{"formula": "Au4BrClRb6", "sg": "I4/mmm", "xc": "BEEF-vdW", "calculated VBM–CBM gap [eV]": 1.24}
{"formula": "CaLa2O6Zr", "sg": "R-3", "xc": "HSE06", "calculated VBM–CBM gap [eV]": 5.98}
{"formula": "NiSi", "sg": "Immm", "xc": "LDA", "calculated VBM–CBM gap [eV]": 0.00, "experiment": "NiSi (Pnma): band gap 0 eV (a metal, no gap)"}
{"formula": "LaMg2Y3", "sg": "P4/mmm", "xc": "HSE06", "calculated VBM–CBM gap [eV]": 0.00}
{"formula": "LiNbO3-type MgO3Ti", "sg": "R3c", "case": "-1.5% uniaxial strain along [0001], other dimensions held", "xc": "DD-r2SCANH", "calculated VBM–CBM gap [eV]": 5.62, "experiment": "unstrained MgO3Ti (R-3): band gap 3.7 eV (298 K)"}
{"formula": "half-Heusler GeIrTa", "xc": "B3PW91", "calculated VBM–CBM gap [eV]": 2.05, "experiment": "band gap 1.64 eV (cubic half-Heusler (LiAlSi-type), ceramic, 300 K, UV-vis diffuse reflectance)"}
{"formula": "AuBa2P", "sg": "R-3m", "xc": "DD-RSH-CAM", "calculated VBM–CBM gap [eV]": 1.22}
{"formula": "HfO3Zn", "sg": "R3c", "case": "+0.75% uniaxial strain along [1-100]", "xc": "HSE06", "calculated VBM–CBM gap [eV]": 5.34}
{"formula": "CdPt5As", "sg": "P4/mmm", "xc": "LDA", "calculated VBM–CBM gap [eV]": 0.00}
{"formula": "K2HSeI", "sg": "P21/m", "xc": "HISS", "calculated VBM–CBM gap [eV]": 4.54}
{"formula": "MgZrO3", "sg": "Imma", "xc": "PBEsol", "calculated VBM–CBM gap [eV]": 3.13}
{"formula": "Zn5S2Se3", "sg": "Imm2", "case": "-1.2% uniaxial strain along [010]", "xc": "PBEsol", "calculated VBM–CBM gap [eV]": 1.51, "experiment": "ZnS0.4Se0.6 (alloy, F-43m): band gap 2.83 eV (film, optical transmittance)"}
{"formula": "chalcostibite CuSbS2", "sg": "Pnma", "case": "+3% uniaxial strain along [100]", "xc": "r2SCAN+rVV10", "calculated VBM–CBM gap [eV]": 0.87, "experiment": "CuSbS2 (Pnma): optical gap 1.4 eV (taken as an indirect edge, at an unstated temperature, by diffuse reflectance, on a powder)"}
{"formula": "Sc3ZnAl2", "sg": "P4/mmm", "case": "+1.5% biaxial strain in the (110) plane", "xc": "PBEsol", "calculated VBM–CBM gap [eV]": 0.00}
{"formula": "Cr2Pt3", "sg": "I4/mmm", "xc": "HSE06", "remark": "doubtful: it relaxed to a cell whose proportions differ from the given one's by over 8%", "calculated VBM–CBM gap [eV]": 0.00}
{"formula": "PSi", "sg": "I4mm", "xc": "HISS", "calculated VBM–CBM gap [eV]": 0.00, "experiment": "PSi (Cmc21): band gap 1.71 eV"}
{"formula": "Al3VZr2", "sg": "R-3m", "case": "+2.4% uniaxial strain along [0001]", "xc": "TM", "calculated VBM–CBM gap [eV]": 0.00}
{"formula": "alpha-MoTe2", "case": "+1.2% shear strain between [11-20] and [0001]", "xc": "r2SCAN+rVV10", "calculated VBM–CBM gap [eV]": 0.87, "experiment": "unstrained MoTe2 (2H, P63/mmc): band gap 1.0 eV (indirect, bulk)"}
{"formula": "Ni3Ti4", "sg": "P6/mmm", "xc": "HSE06", "calculated VBM–CBM gap [eV]": 0.00}
{"formula": "LiO4RbW", "sg": "I-4", "case": "-3.6% uniaxial strain along [001]", "xc": "r2SCAN", "calculated VBM–CBM gap [eV]": 5.66}
{"formula": "Al3Hf8Pb", "sg": "P422", "xc": "HSE06", "calculated VBM–CBM gap [eV]": 0.00}
{"formula": "S5SnSr4", "sg": "R-3m", "xc": "r2SCAN", "calculated VBM–CBM gap [eV]": 2.09}
{"formula": "Be2Se5SnZn2", "sg": "Imm2", "xc": "HISS", "calculated VBM–CBM gap [eV]": 0.98}
{"formula": "Ruddlesden–Popper K2O7SrTa2", "xc": "HSE06", "calculated VBM–CBM gap [eV]": 3.54, "experiment": "optical gap 3.8 eV (roughly, at an unstated temperature, by diffuse reflectance, on a powder)"}